When In<sub>2</sub>Na<sub>2</sub>SiS<sub>6</sub> (Cc) (geometry optimized with r2SCAN) is calculated with CAM-B3LYP, the calculated least direct gap is 6.20 eV. Measurements on it find a band gap of 3.27 eV (monoclinic).
When lead hafnate (Pbam) is calculated with r²SCAN+rVV10, the calculated least direct gap is 3.13 eV. Experiment gives it a band gap of 3.4 eV (perovskite, optical measurement).
We ran rVV10 on Al<sub>2</sub>Ca<sub>3</sub>Si<sub>3</sub>O<sub>12</sub> (Ia-3d) and found that its calculated least direct gap is 4.87 eV.
When potassium nonahydridorhenate (P-62m) (geometry optimized with r2SCAN) is calculated with an optimally tuned hybrid with spin-orbit coupling, the calculated least direct gap is 8.10 eV.